PBE predicts that a neutral Sb-site vacancy (8-fold site) in CuZr2Sb3 (P-4m2) (supercell size: 24 atoms) has a density of states N(E) averaged over approximately E_F ± 0.4 eV of 0.622 states/eV per atom.

rigid-ion Morse (force field) gives tin dioxide (Pbca) a V/N of 12.4 Å^3/atom. As measured, SnO2 (P42/mnm) has a volume of 11.91 Å³/atom (diffraction).

LDA predicts that the (110) surface plane of calcium bromide chloride (P2/m) (t_film = 10.6 Å) (remark: doubtful: it includes the strain energy of another functional's geometry) has an E_surf of 0.40 J m⁻².

HSE06 predicts that an ultrathin sheet of VCrP2Se8 (C2) (1L) (remark: doubtful: this k-mesh is coarse for a metal) has an electron affinity of 4.69 eV.

PBEsol gives Zn replacing Ag in Cs2YAgCl6 (Fm-3m) (on 1 of 4 sublattice sites) (remark: doubtful) a substitution energy E_sub of 0.66 eV.

LDA predicts that Se replacing Br in RbSn2AsBr2 (P-6m2) (on 1 of 8 sublattice sites) (remark: doubtful: it includes the strain energy of another functional's geometry) has a substitution energy E_sub of 1.25 eV.

PBEsol gives P replacing S (next to 2 Ga and 1 In) in InGaS2 (Pmn21) (on 1 of 16 sublattice sites) a substitution energy E_sub of 1.92 eV.

PBE+D3(BJ) gives HfZr2TiTe8 (P2/m) a V/N of 27.4 Å^3/atom.

r2SCAN predicts that V6BiSb3 (R3m) has a density ρ of 8.106 g cm⁻³, an average distance from each atom to its closest neighbor of 2.669 angstrom, a unit-cell parameter a of 5.550 angstrom, a lattice parameter c of 20.27 angstrom, a Sb–neighbour distance averaged over the 6 closest atoms of 2.769 angstrom and a Bi–neighbour distance averaged over the 6 closest atoms of 2.782 angstrom.

LDA gives a sheet of δ-GaSe (P63mc) (1 layer) an electron affinity of 4.20 eV. As measured, GaSe (phase not stated) has an electron affinity of 3.35 eV.

RPBE gives the (11-20) surface of RbAsF6 (R-3) (3.9 Å film) (remark: doubtful: it includes the strain energy of another functional's geometry) an E_surf of 0.05 J m⁻².

HSE06 predicts that an ultrathin sheet of ZrSnS2Se2 (Pm) (2L) has a calculated smallest valence-to-conduction band gap at the same k-point of 1.106 eV.

GLLB-SC predicts that α-germanium selenide (remark: doubtful) has an orientationally averaged effective hole mass (harmonic average) of 0.363 m_e.

PBE+D3 predicts that a neutral Zn-site vacancy (site 4 of 4) in Zn4S3Se (P3m1) (32 atoms per supercell, pure elements as reference) (remark: doubtful: it includes the strain energy of another functional's geometry) has an E_f of 3.75 eV.

PBE predicts that the (11-20) surface of Y2ClF (R3m) (7.4 Å film) has an average distance from each atom to its closest neighbor of 2.443 angstrom, a separation of the film's two opposite outermost atomic planes of 5.956 angstrom and a smallest interatomic separation of 2.132 angstrom.

PBE gives SnSiC2 (P3m1) a lowest ω_opt(Γ) (< 0 if imaginary) of 82.64 1/cm and a relative permittivity ε_r (electronic contribution, averaged over directions) of 8.440.

PET-OMAD-S (machine-learned potential) gives In5N2P3 (Imm2) a V/N of 20.8 Å^3/atom.

LDA gives an ultrathin sheet of molybdenum ditelluride (P21/m) (1L) a work function φ of 4.73 eV. Experimentally, MoTe2 (1T' (monoclinic), P21/m) has a work function of 4.5 eV (film, UPS).

rVV10 predicts that an ultrathin sheet of Ge2SSe (P21/m) (4L) has a cleaving energy of 0.51 J m⁻².

PBEsol predicts that neutral interstitial Mo in MoPAs (Cm) (supercell size: 36 atoms) has a maximum host-atom displacement of 0.331 angstrom.

SevenNet-0 (machine-learned potential) predicts that NaLiPtH4 (I-4m2) (remark: doubtful: it relaxed to a cell whose proportions differ from the given one's by over 8%) has a V/N of 12.1 Å^3/atom.

LDA predicts that the (111) surface plane of tungsten (t_film = 4.6 Å) (remark: doubtful) has a density of states N(E) averaged over approximately E_F ± 0.2 eV of 0.599 states/eV per atom.

PBEsol gives the (0001) surface of rhombohedral Sb (R-3m) (7.4 Å film) an E_surf of 0.27 J m⁻².

PBEsol predicts that calcite CaCO3 (R-3c) has a static k value of 8.7. When it is measured, the static permittivity is 8 (calcite, 300 K).